Simulation summary

Compound & Space group & Case & Functional & Remark & Result & experiment \\
\hline
ordered In0.25Ga0.75Se0.75S0.25 & No. 156 & [1-100] axis strained uniaxially by +3% & vdW-DF2 & - & calculated direct band gap 0.356 eV & - \\
cubic PbHfO3 & Pm-3m & - & PBE & - & lowest zone-centre optic mode frequency (negative when imaginary) -103.8 cm⁻¹; direction-averaged optical dielectric constant 6.564; n_∞ (orientational average) 2.562; optical anisotropy Δn (n_e − n_o) 0.000 & - \\
N6 Nb4 Ti1 V1 & No. 156 & - & MACE-MPA-0 (machine-learned potential) & without LO-TO splitting & highest phonon wavenumber at q = 0 (without LO–TO splitting) 520 cm⁻¹ & - \\
ordered ZnS0.25Se0.5Te0.25 & No. 39 & - & PBEsol & - & directional harmonic mean hole mass ⟨1/m_h*⟩⁻¹ 0.238 mₑ & - \\
CuAu-ordered Ga0.5Al0.5N & - & [001] axis strained uniaxially by +3% & LDA & doubtful & σ (uniaxial, tension positive) 5.797 GPa & - \\
ordered Sn0.25Si0.25Ge0.5 & No. 156 & - & GFN1-xTB (tight binding) & - & volume 25.5 A^3/atom & - \\
Ca1 Ga1 Ge1 H1 & No. 156 & - & PBE+D3 & - & electron effective mass 0.21 mₑ & - \\
ordered PdTe0.5Se0.5 & No. 187 & - & PET-MAD-S 1.6 (machine-learned potential) & - & volume 24.4 A^3/atom & - \\
Cu1 In1 Se2 & No. 160 & - & MACE-MPA-0 (machine-learned potential) & - & volume 25.2 A^3/atom & Cu1 In1 Se2 (I-42d): volume = 24.26 Å³/atom (diffraction) \\
NbReS4 & P-6m2 & - & PBE & - & calculated energy gap 0.00 eV & NbReS4 (alloy, P-6m2): optical gap = 1.03 eV (1 layer, FTIR absorption onset) \\
Hf1 Nb1 O6 Sr2 & No. 87 & - & PBEsol & - & formation energy per atom -3.21 eV/atom & - \\
Cd3HgTe2Se2 & Pm & - & PBEsol & - & volume 31.4 A^3/atom & - \\
Pt1 S2 Se4 Sn2 & No. 156 & - & LDA & - & calculated energy gap 0.00 eV & - \\
C5 Ta4 V1 & No. 166 & - & PBEsol & - & volume 10.5 A^3/atom & - \\
Al3 Co2 Mn3 & No. 187 & - & SevenNet-0 (machine-learned potential) & - & formation energy per atom -0.24 eV/atom & - \\
ordered Hf0.5Zr0.5O2 & No. 115 & uniaxial strain ∥ [110]: +1.6%, transverse dimensions constant & GW (G0W0 from PBE) & - & calculated direct band gap 5.826 eV & - \\
C1 Hf1 N2 Ti2 & No. 71 & 4 GPa & PBE & - & volume 10.4 A^3/atom & - \\
As2 Ba1 Hg1 Sr1 & No. 156 & - & PET-MAD-S 1.6 (machine-learned potential) & without LO-TO splitting & highest phonon wavenumber at q = 0 (without LO–TO splitting) 148 cm⁻¹ & - \\
As1 Br1 Cd2 & No. 156 & - & RPBE+D3 & - & calculated energy gap 0.00 eV & - \\
Au1 Bi2 Mn2 Ni1 & No. 160 & - & PET-OMat-S (machine-learned potential) & - & formation energy per atom 0.10 eV/atom & - \\
Bi1 Nb1 O6 Sr2 & No. 123 & - & PBE & doubtful & electron effective mass 1.66 mₑ & - \\
ordered Cs0.5Rb0.5BiF4 & No. 10 & - & PBEsol & - & shortest F–X distance (X in the first shell) 2.231 angstrom; longest F bond length in the first coordination shell 2.586 angstrom & - \\
Hg1 Pb2 Sn1 & No. 8 & 1.5 GPa & r2SCAN & - & volume 27.8 A^3/atom & - \\
Al1 Ga1 Mg1 O4 & No. 74 & [100] axis strained uniaxially by -2.4% & PBE+D4 & - & electron effective mass 0.33 mₑ & - \\